First-principles data

## T2-Al2MgC2
PBE+D3 results
mean atomic volume: 11.3 Å3/atom
experiment: volume 11.49 Å³/atom (298 K, diffraction)